{"compound": "Cd2GeTe4", "space_group": "I-4", "method": "vdW-DF3-opt2", "computed smallest direct gap [eV]": 0.329}
{"compound": "AlB2N3", "space_group": "P63mc", "system": "at 12 GPa", "method": "HSE06", "computed smallest direct gap [eV]": 6.717}
{"compound": "BaBS3", "space_group": "P1", "method": "r²SCAN0", "computed smallest direct gap [eV]": 3.407}
{"compound": "Al5AsSb4", "space_group": "R3m, no. 160", "system": "(0001)-plane biaxial strain: -0.8%", "method": "HSE03", "computed smallest direct gap [eV]": 0.947}
{"compound": "BiSeO", "space_group": "I4/mmm", "system": "at 6 GPa", "method": "N12-SX", "computed smallest direct gap [eV]": 1.450}
{"compound": "Ge2Se8SiSn", "space_group": "P-4, no. 81", "method": "HSE06", "computed smallest direct gap [eV]": 2.381}
{"compound": "Al2BiNaO6", "space_group": "R3, no. 146", "system": "in the NaTi2BiO6 lattice", "method": "HSE06", "computed smallest direct gap [eV]": 1.869}
{"compound": "Cd3Se4Zn", "space_group": "R3m, no. 160", "method": "DD-r²SCANH", "computed smallest direct gap [eV]": 1.917}
{"compound": "Ga5InP5Sb", "space_group": "P3m1, no. 156", "system": "(0001)-plane biaxial strain: -1.2%", "method": "sX-LDA", "computed smallest direct gap [eV]": 0.332, "energy relative to the unstrained cell [meV/atom]": 4.004, "mean in-plane stress, positive in tension [GPa]": -2.264}
{"compound": "In2SeTe", "space_group": "Cm, no. 8", "system": "+2% uniaxial deformation along [010]", "method": "HISS+SOC", "computed smallest direct gap [eV]": 1.612}
{"compound": "Au3H3La3P2Sb", "space_group": "R3, no. 146", "system": "in the La3Au3SbAs2H3 lattice", "method": "r²SCAN", "computed smallest direct gap [eV]": 0.732}
{"compound": "BiScSeTe2", "space_group": "R-3m, no. 166", "method": "HSE06", "computed smallest direct gap [eV]": 1.156}
{"compound": "cadmium metatantalate (CdTa2O6)", "space_group": "Imm2, no. 44", "method": "HSE06", "computed smallest direct gap [eV]": 4.233, "hole mass (harmonic mean over directions) [m_e]": 1.803}
{"compound": "GeO4Ti", "space_group": "P21212, no. 18", "method": "HSE06", "computed smallest direct gap [eV]": 3.950}
{"compound": "silver ferrite (AgFeO2)", "space_group": "I-42d, no. 122", "observed": "AgFeO2 (3-layer polytype, R-3m): optical gap = 1.82 eV (powder, diffuse reflectance)", "method": "r²SCAN", "computed smallest direct gap [eV]": 1.137}
{"compound": "BiGaO6Sr2", "space_group": "C2/m, no. 12", "system": "in the Sr2AuBiO6 lattice", "method": "AM05", "computed smallest direct gap [eV]": 0.659}
{"compound": "Hf2PtSe6", "space_group": "P-3m1", "method": "LDA", "remark": "doubtful: the gap is so narrow that the bands may be crossed or inverted", "computed smallest direct gap [eV]": 0.935}
{"compound": "Al3AsSb2", "space_group": "Imm2", "system": "at 3 GPa", "method": "HSE06", "computed smallest direct gap [eV]": 1.692}
{"compound": "ClHTeZr", "space_group": "R3m, no. 160", "method": "rVV10", "computed smallest direct gap [eV]": 1.699}
{"compound": "BiInS3", "space_group": "P21/m, no. 11", "system": "(010)-plane biaxial strain: +0.8%", "observed": "BiInS3 (Pnma): band gap = 1.3 eV (film, 500 nm, optical absorption)", "method": "DD-RSH-CAM", "computed smallest direct gap [eV]": 2.460}
{"compound": "GaInP2", "space_group": "P3m1, no. 156", "system": "uniaxial [1-100] strain of -2.25%, laterally clamped", "observed": "unstrained Ga0.5In0.5P (alloy, F-43m): band gap = 1.9 eV (298 K, direct, random alloy (disordered Ga/In))", "method": "DSH", "computed smallest direct gap [eV]": 1.598}
{"compound": "gallium(III) selenide (Ga2Se3)", "space_group": "I41md, no. 109", "system": "(001)-plane biaxial strain: +1.2%", "observed": "unstrained Ga2Se3 (α, sphalerite, F-43m): smallest direct gap = 2.1 eV", "method": "evGW0@r²SCAN", "computed smallest direct gap [eV]": 3.328}
{"compound": "wurtzite beryllium oxide", "observed": "band gap = 10.5 eV", "method": "evGW0@PBEsol", "computed smallest direct gap [eV]": 10.71}
{"compound": "LaScSe3", "space_group": "Pnma, no. 62", "method": "DD-RSH-CAM", "computed smallest direct gap [eV]": 2.618}
{"compound": "La2HfO5", "space_group": "C2/c", "method": "PBE0+SOC", "computed smallest direct gap [eV]": 5.620}
{"compound": "Al5As5GaSb", "space_group": "P3m1, no. 156", "system": "(0001)-plane biaxial strain: -1.5%", "method": "WC", "computed smallest direct gap [eV]": 0.262}
{"compound": "Cd3Mg3Se2Te4", "space_group": "P3m1, no. 156", "system": "(0001)-plane biaxial strain: -1%", "method": "LDA", "remark": "doubtful: the cell may not be fully relaxed", "computed smallest direct gap [eV]": 0.751}
{"compound": "B4 magnesium selenide", "system": "(11-20)-plane biaxial strain: +2.4%", "observed": "unstrained MgSe (zinc blende, F-43m): band gap = 4.05 eV (300 K)", "method": "DD-r²SCANH", "computed smallest direct gap [eV]": 4.261}
{"compound": "tin dioxide (SnO2)", "space_group": "Cc, no. 9", "observed": "SnO2 (P42/mnm): band gap = 3.59 eV", "method": "HSE06", "computed smallest direct gap [eV]": 3.983}
{"compound": "GeO4Si", "space_group": "I41md, no. 109", "system": "uniaxial [110] strain of +2%, laterally clamped", "method": "AM05", "computed smallest direct gap [eV]": 2.782}
{"compound": "SrInClBr2", "space_group": "P21/m", "method": "MS2", "computed smallest direct gap [eV]": 3.067}
{"compound": "O4Se3Y4", "space_group": "Amm2, no. 38", "method": "LDA", "remark": "doubtful: the k-mesh, or the interpolation on it, may be too coarse", "computed smallest direct gap [eV]": 1.032}